Simulation summary

| crystal | symmetry | system | theory | theoretical band gap [eV] | expt. |
|---|---|---|---|---|---|
| ZnNi5 | R32, #155 | - | LDA | 0.00 | - |
| CaYSe2 | R-3m | - | vdW-DF2 | 0.00 | - |
| tungsten diselenide (WSe2) | P21/m, #11 | - | LDA | 0.00 | WSe2 (1T' single layer, P21/m): band gap 0.13 eV (monolayer, film, 10 K, ARPES) |
| La2Hf2O5Se2 | I4/mmm | +1.5% biaxial strain in the (001) plane, other dimensions held | HSE03 | 2.78 | - |
| Ba2BiVN4 | P4mm, #99 | - | HSE06 | 0.00 | - |
| VAg8 | I4/mmm | on the lattice of VPt8 | r2SCAN | 0.00 | - |
| LiMnBiO | Pmma, #51 | - | PBEsol+DMFT | 0.00 | - |
| LiSr2AuO4 | P4/mmm, #123 | +1% isotropic strain within the (001) plane | HSEsol | 2.92 | - |